First-principles data

Q: What does rev-vdW-DF2 give for AlAsNP in P3m1?
A: The volume is 18.1 Å³/atom.

Q: What does DFT-PBEsol give for Te$_2$V$_2$O$_9$ in Fdd2?
A: The volume is 12.8 Å³/atom.
Measurements on it find a volume of 13.21 Å³/atom (diffraction).

Task: estimate the PET-OMAD-S (machine-learned potential) result for Li2BC2 in I4/mmm.
Answer: elastic constant C11 26.58 GPa, elastic constant C12 111.5 GPa, elastic constant C13 18.83 GPa, elastic constant C33 262.6 GPa and elastic constant C44 6.57 GPa

Q: What does DFT-PBEsol give for SrAlSiH in P3m1?
A: The bulk modulus is 55 GPa.

Task: estimate the LAK result for Ir2NiSi6 in I4/mmm (remark: doubtful: it includes the strain energy of another functional's geometry).
Answer: formation energy -0.40 eV/atom

Q: What does SCAN give for Mg$_2$TiGeO$_6$ in R3?
A: The hole mass (harmonic mean over directions) is 1.575 m_e.

Q: What does DFT-PBE give for ordered Ta$_{0.75}$Nb$_{0.25}$C in Pmmm (+1.5% uniaxial deformation along [001], cell otherwise fixed) (remark: doubtful: the k-mesh, or the interpolation on it, may be too coarse)?
A: The density of states within about 0.2 eV of the Fermi level is 0.322 states/eV per atom.

Task: estimate the DFT-PBEsol result for ordered Sn$_{0.1}$Si$_{0.9}$ in I$\bar{4}$m2.
Answer: lowest optical phonon at the zone centre (negative if imaginary) 68.46 cm⁻¹

Q: What does hybrid DFT (HSE06) give for a sheet of BiSb3Se6?
A: The theoretical smallest direct gap is 1.309 eV.

Task: estimate the PBEsol+D3(BJ) result for AgCuIn$_2$Se$_4$ in Ama2 (remark: doubtful: it includes the strain energy of another functional's geometry).
Answer: energy relative to the I-4 order 38.88 meV/atom

Task: estimate the DFT-PBE result for Ni$_3$Pd in Pmmn (FM).
Answer: lattice constant a 4.207 Å, lattice constant b 5.153 Å, lattice constant c 4.478 Å, density 9.663 g/cm³ and mean distance to the nearest neighbour 2.509 Å

Q: What does DFT-PBE give for a freestanding sheet of ordered SnSe$_{0.5}$S$_{1.5}$ (biaxially strained in plane by +0.75%)?
A: The electron affinity is 5.33 eV.

Task: estimate the DFT-PBE result for SnZrHfO6 in P3m1, No. 156 (at 5 GPa).
Answer: change in volume -2.149 %

Q: What does DFT-PBEsol give for FeSi-type ruthenium monosilicide?
A: The theoretical band gap is 0.22 eV.
When it is measured, the band gap is 0.31 eV (activated resistivity).

Task: estimate the PBE+D3(BJ) result for W$_2$Mo$_2$S$_5$Te$_3$ in Cm.
Answer: hole mass (harmonic mean over directions) 1.216 m_e

Q: What does DFT-PBEsol give for CsCu$_2$Br$_3$ in Cmcm (uniaxial strain ε = -1% along [010])?
A: The volume is 27.9 Å³/atom.
When unstrained CsCu2Br3 (Cmcm) is measured, the volume is 29.52 Å³/atom (diffraction).

Task: estimate the PET-OMAD-S+D3(BJ) (machine-learned potential) result for NiAs-type magnesium selenide.
Answer: volume 19.5 Å³/atom

Q: What does DFT-PBE give for PbCrO$_2$ in P4/mmm?
A: The density is 8.351 g/cm³, the mean distance to the nearest neighbour is 2.161 Å, the lattice constant a is 3.958 Å, the lattice constant c is 3.696 Å and the mean distance from the Pb site to its 8 nearest neighbours is 2.708 Å.

Task: estimate the DFT-PBE result for WMoSSe$_3$ in Cm (remark: doubtful).
Answer: electron effective mass 0.56 m_e

Q: What does PET-OMAD-S (machine-learned potential) give for Bi$_2$O$_2$Se (bismuth oxyselenide) in I4/mmm?
A: The volume is 18.2 Å³/atom.
Experimentally, it has a volume of 18.49 Å³/atom (diffraction).

Q: What does PET-OMat-S (machine-learned potential) give for Pb$_2$HfTiO$_6$ in P4mm (at 5 gigapascals)?
A: The volume is 13.2 Å³/atom.

Q: What does DFT-PBEsol give for Mn$_2$Co$_2$N in P4/mmm (remark: doubtful)?
A: The formation energy is -0.07 eV/atom.

Q: What does optB86b-vdW give for TiRu$_2$In in P4/mmm (remark: doubtful: it includes the strain energy of another functional's geometry)?
A: The formation energy is -0.37 eV/atom.

Task: estimate the DFT-PBE result for TiTaSi$_4$ in F222 ((001) biaxial strain, ε = -1.5%).
Answer: theoretical band gap 0.00 eV

Task: estimate the hybrid DFT (HSE06) result for a sheet of InTe.
Answer: electron affinity 3.47 eV

Task: estimate the PBE+U result for Sr2IrMnO6 in P21/c.
Answer: formation energy -2.29 eV/atom

Q: What does rSCAN give for LiMg$_2$Zn in Fm$\bar{3}$m?
A: The theoretical band gap is 0.00 eV.

Task: estimate the DFT-PBEsol result for ScY$_2$AlO$_6$ in R3.
Answer: volume 12.0 Å³/atom

Q: What does LAK give for Ga$_3$Al$_3$PSb$_5$ in P3m1?
A: The theoretical band gap is 0.64 eV.

Q: What does DFT-PBEsol give for a two-dimensional structure of GeBiSbTe4?
A: The electron effective mass is 0.09 m_e.

Q: What does DFT-PBEsol give for ReRu$_2$Si in Fm$\bar{3}$m (using the CrRu$_2$Si cell parameters)?
A: The density of states within about 0.2 eV of the Fermi level is 1.367 states/eV per atom, the mean Fermi velocity is 2.456 10⁵ m/s, the spin polarisation near the Fermi level is 14.07 % and the largest spin moment on one atom is 0.328 μB.

Q: What does r2SCAN+rVV10 give for Al$_2$Ge$_2$Se$_2$S$_3$ in P3m1?
A: The density of states at the Fermi level is 0.011 states/eV per atom.